Simulation summary

1. 1T-platinum(IV) selenide, substitutional Cd on the Pt site, sublattice concentration 1/9: r²SCAN+D3(BJ) unit-cell edge length a 3.772 angstrom, unit-cell parameter c 5.056 angstrom, mean dopant–neighbour distance over the 6 closest atoms 2.727 angstrom, relative change in mean atomic volume -1.162 %
2. wurtz-stannite Ag$_{2}$CdS$_{4}$Si: DFT-r2SCAN unit-cell edge length a 7.651 angstrom, b lattice parameter 7.035 angstrom, unit-cell parameter c 6.607 angstrom, density ρ 4.524 g cm⁻³, mean nearest-neighbour (NN) spacing 2.279 angstrom, mean nearest-neighbour (NN) distance of silicon for a coordination number of 4 2.135 angstrom [measured: a = 7.957 Å (single crystal, 294 K, single-crystal X-ray diffraction, on the paper's own axes)]
3. AuFePd$_{3}$ (C2/c, no. 15): DFT-PBEsol unit-cell edge length a 4.741 angstrom, b lattice parameter 13.70 angstrom, unit-cell parameter c 4.742 angstrom, density ρ 13.03 g cm⁻³, mean nearest-neighbour (NN) spacing 2.707 angstrom, conventional unit cell angle β 108.8 deg
4. Al$_{2}$CuSr (R$\bar{3}$m, no. 166): DFT-PBEsol unit-cell edge length a 4.225 angstrom, unit-cell parameter c 17.35 angstrom
5. B$_{2}$Nb$_{3}$ (P4/mbm, no. 127), substitutional S on the B site, sublattice concentration 1/12: DFT-r2SCAN unit-cell edge length a 6.233 angstrom, unit-cell parameter c 3.317 angstrom, average distance from the dopant atom to the nearest neighboring atom 2.169 angstrom, relative change in mean atomic volume 1.519 %
6. SiN2 (Pa-3), W substituting for Si, 1 in 16: DFT-r2SCAN unit-cell edge length a 4.483 angstrom, mean dopant–neighbour distance over the 6 closest atoms 2.039 angstrom, relative change in mean atomic volume 2.913 %
7. Ge$_{2}$Ni$_{2}$Pd (P1, no. 1): DFT-r2SCAN unit-cell edge length a 3.667 angstrom, b lattice parameter 5.302 angstrom, unit-cell parameter c 6.911 angstrom
8. Ti2InN (P63/mmc), Be substituting for In, 1 in 8: DFT-PBEsol unit-cell edge length a 3.040 angstrom, unit-cell parameter c 13.78 angstrom, mean dopant–neighbour distance over the 12 closest atoms 2.959 angstrom, relative change in mean atomic volume -1.634 %
9. C$_{2}$GaNb$_{3}$ (P6$_{3}$/mmc, no. 194), substitutional Hf on the Nb site (3-fold site), sublattice concentration 1/24: DFT-r2SCAN unit-cell edge length a 3.132 angstrom, unit-cell parameter c 18.94 angstrom, mean dopant–neighbour distance over the 3 closest atoms 2.221 angstrom, relative change in mean atomic volume 0.506 %
10. GaInS$_{3}$ (P6$_{1}$, no. 169), substitutional Cd on the In site, sublattice concentration 1/6: DFT-r2SCAN unit-cell edge length a 6.786 angstrom, unit-cell parameter c 18.03 angstrom, mean dopant–neighbour distance over the 5 closest atoms 2.621 angstrom, relative change in mean atomic volume 0.122 %
11. pyrite-type ruthenia, substitutional Nb on the Ru site, sublattice concentration 1/8: DFT-r2SCAN unit-cell edge length a 4.869 angstrom, mean dopant–neighbour distance over the 6 closest atoms 2.038 angstrom, relative change in mean atomic volume 1.893 %
12. GaYZr$_{2}$ (Cmcm, no. 63): DFT-r2SCAN unit-cell edge length a 4.312 angstrom, b lattice parameter 20.72 angstrom, unit-cell parameter c 4.243 angstrom, density ρ 5.978 g cm⁻³, mean nearest-neighbour (NN) spacing 3.006 angstrom, minimum interatomic distance 2.982 angstrom
13. α-nickel(II) molybdate, substitutional Ti on the Mo site (site 1 of 2), sublattice concentration 1/4: DFT-HSE06 unit-cell edge length a 9.283 angstrom, b lattice parameter 8.730 angstrom, unit-cell parameter c 7.657 angstrom, mean dopant–neighbour distance over the 4 closest atoms 1.868 angstrom, relative change in mean atomic volume -3.587 %
14. CuAlTe2 (I-42d): DFT-r2SCAN unit-cell edge length a 6.045 angstrom, unit-cell parameter c 11.99 angstrom [measured: a = 5.964 Å (chalcopyrite)]
15. Fe$_{6}$Ge$_{2}$Si (P31m, no. 157): DFT-r2SCAN unit-cell edge length a 6.448 angstrom, unit-cell parameter c 3.038 angstrom
16. V6Mo (C2/m): DFT-r2SCAN unit-cell edge length a 8.988 angstrom, b lattice parameter 4.235 angstrom, unit-cell parameter c 5.024 angstrom, density ρ 7.019 g cm⁻³, mean nearest-neighbour (NN) spacing 2.557 angstrom, conventional unit cell angle β 96.49 deg
17. AgAuTi$_{4}$ (P4/mmm, no. 123): DFT-r2SCAN unit-cell edge length a 2.982 angstrom, unit-cell parameter c 11.50 angstrom, density ρ 8.058 g cm⁻³, mean nearest-neighbour (NN) spacing 2.828 angstrom, mean nearest-neighbour (NN) distance of titanium for a coordination number of 12 2.887 angstrom
18. β1-AlCu$_{3}$ (Fm$\bar{3}$m, no. 225), substitutional Pb on the Al site, sublattice concentration 1/8: DFT-r2SCAN unit-cell edge length a 5.842 angstrom, mean dopant–neighbour distance over the 8 closest atoms 2.644 angstrom, relative change in mean atomic volume 3.139 %
19. GaIn$_{2}$Sb$_{3}$ (C2/m, no. 12), substitutional Sn on the Ga site, sublattice concentration 1/4: DFT-PBEsol unit-cell edge length a 6.054 angstrom, b lattice parameter 5.966 angstrom, unit-cell parameter c 17.66 angstrom, mean dopant–neighbour distance over the 8 closest atoms 3.187 angstrom, relative change in mean atomic volume 2.962 %
20. Ga$_{2}$N$_{8}$Si$_{3}$Zn$_{3}$ (Cmm2, no. 35), substitutional In on the Zn site (4-fold site), sublattice concentration 1/6: DFT-r2SCAN unit-cell edge length a 6.245 angstrom, b lattice parameter 6.217 angstrom, unit-cell parameter c 9.023 angstrom, mean dopant–neighbour distance over the 4 closest atoms 2.126 angstrom, relative change in mean atomic volume 2.134 %
21. B20 cobalt monosilicide, substitutional Hf on the Co site, 25% Hf substitution: DFT-r2SCAN unit-cell edge length a 4.665 angstrom, mean dopant–neighbour distance over the 13 closest atoms 2.724 angstrom, relative change in mean atomic volume 20.03 %
22. trimanganese dinitride (P4/mmm, no. 123), substitutional Y on the Mn site (14-fold site), sublattice concentration 1/24: DFT-PBEsol unit-cell edge length a 2.830 angstrom, unit-cell parameter c 12.03 angstrom, mean dopant–neighbour distance over the 2 closest atoms 2.183 angstrom, relative change in mean atomic volume 5.220 %
23. ScTaC2 (Pmmn), B substituting for C (next to 2 Sc and 4 Ta), 25% B: DFT-r2SCAN unit-cell edge length a 3.224 angstrom, b lattice parameter 4.571 angstrom, unit-cell parameter c 6.550 angstrom, mean dopant–neighbour distance over the 6 closest atoms 2.323 angstrom, relative change in mean atomic volume 2.774 %
24. NiRh$_{5}$Ta$_{2}$ (Pbam, no. 55), substitutional Fe on the Ni site, sublattice concentration 1/4: DFT-r2SCAN unit-cell edge length a 5.415 angstrom, b lattice parameter 10.80 angstrom, unit-cell parameter c 3.865 angstrom, mean dopant–neighbour distance over the 12 closest atoms 2.707 angstrom, relative change in mean atomic volume 0.444 %